Simulation summary

* Sc2VAsO8 (space group Amm2), +0.75% biaxial strain in the (001) plane: PET-OMat-S (machine-learned potential) cell volume per atom 13.6 A^3/atom
* orthorhombic silicon diselenide (space group Ibam), -1.5% uniaxial deformation along [100]: r²SCAN+D3(BJ) (remark: doubtful: it relaxed to a cell whose proportions differ from the given one's by over 8%) cell volume per atom 27.9 A^3/atom [lab value: unstrained SiSe2 (Ibam): volume 28.28 Å³/atom (diffraction)]
* K2TiWN4 (space group I-4): WC cell volume per atom 17.3 A^3/atom
* orthorhombic Mn₅FeC₂ (space group Pmn2₁), under 6 GPa: DFT-r2SCAN cell volume per atom 8.7 A^3/atom
* trigonal Ba₃Mg₂Cu₂As₄ (space group P3̄m1): optB88-vdW cell volume per atom 26.1 A^3/atom
* LaYNi4Ga2 (space group P-6m2), +3.6% biaxial strain in the (0001) plane: SevenNet-0 (machine-learned potential) cell volume per atom 17.8 A^3/atom
* cubic Ga₄P₃N (space group Pm3̄m): DFT-PBEsol cell volume per atom 14.9 A^3/atom
* orthorhombic MgAg₂SnTe₄ (space group Fmm2): DFT-r2SCAN cell volume per atom 33.6 A^3/atom
* Mn6Fe3Co2Ni (space group Cm): PET-OMAD-S (machine-learned potential) cell volume per atom 10.1 A^3/atom
* orthorhombic InGa₃Al₂N₆ (space group C222): DFT-r2SCAN cell volume per atom 11.7 A^3/atom
* tetragonal Pt₇GeSi₆ (space group P4/mmm): SevenNet-0 (machine-learned potential) (remark: doubtful: it relaxed to a cell whose proportions differ from the given one's by over 8%) cell volume per atom 15.1 A^3/atom
* Na8AgAuBr6 (space group Immm): DFT-PBEsol cell volume per atom 26.4 A^3/atom
* orthorhombic ZrPdGe (space group Pnma): OFR2 cell volume per atom 16.9 A^3/atom
* tetragonal AgMnAuAsTe₄ (space group I4̄): BEEF-vdW cell volume per atom 32.9 A^3/atom
* hexagonal LaBiIn₂O₆ (space group P6̄m2): DFT-PBEsol cell volume per atom 15.3 A^3/atom
* hexagonal chromium nitride (space group P6̄m2): DFT-PBEsol cell volume per atom 7.8 A^3/atom [lab value: CrN (Fm-3m): volume 8.92 Å³/atom (diffraction)]
* Mo3Si4C7 (space group R3m): DFT-PBEsol cell volume per atom 11.2 A^3/atom
* tetragonal Zn₃Lu₄Ga (space group P4/mmm): DFT-r2SCAN cell volume per atom 20.8 A^3/atom
* triclinic ZrTi₃B₂ (space group P1̄), biaxial ε∥ = +0.75%, (100) plane: DFT-HSE06 cell volume per atom 14.0 A^3/atom
* monoclinic Ti₃Se₅ (space group C2/c): PET-OMat-S (machine-learned potential) cell volume per atom 21.0 A^3/atom
* cubic NaTlGeF₆ (space group F4̄3m): r²SCAN+rVV10 cell volume per atom 15.2 A^3/atom
* CFN (space group I4mm), at 4 GPa: optB88-vdW cell volume per atom 12.9 A^3/atom
* trigonal InGeP (space group P3m1), biaxial ε∥ = -0.75%, (0001) plane: DFT-r2SCAN cell volume per atom 24.5 A^3/atom
* NaCl-type lanthanum nitride, under 9 GPa: DFT (LDA) cell volume per atom 16.7 A^3/atom [lab value: LaN (Fm-3m) at ambient pressure: volume 18.50 Å³/atom (diffraction)]
* tetragonal perovskite strontium stannate: AM05 cell volume per atom 13.5 A^3/atom [lab value: SrSnO3 (Pnma): volume 13.13 Å³/atom (diffraction)]
* orthorhombic CsRbMgI₄ (space group Cmcm): DFT-r2SCAN cell volume per atom 45.4 A^3/atom
* La2PdCuO6 (space group R-3): DFT-PBEsol cell volume per atom 12.0 A^3/atom
* NiAs-type PtSn (space group P63/mmc), +2.25% biaxial strain in the (11-20) plane: DFT-r2SCAN cell volume per atom 20.7 A^3/atom [lab value: unstrained PtSn (P63/mmc): volume 19.81 Å³/atom (diffraction)]
* monoclinic Sr₂Sb₂O₂Se₃ (space group C2/m): MACE-MPA-0 (machine-learned potential) cell volume per atom 24.5 A^3/atom [lab value: Sr2Sb2O2Se3 (P21/c): volume 24.05 Å³/atom (295 K, diffraction)]
* 4H-ZnS (space group P63mc): DFT-PBEsol cell volume per atom 19.2 A^3/atom [lab value: volume 19.81 Å³/atom (4-layer polytype, diffraction)]
* triclinic H₃Se₂ (space group P1): HSE06+D3 (remark: doubtful: two programs disagree under rev-vdW-DF2) cell volume per atom 19.1 A^3/atom
* cubic Li₃SO₄F (space group P4̄3m): DFT-PBEsol cell volume per atom 10.1 A^3/atom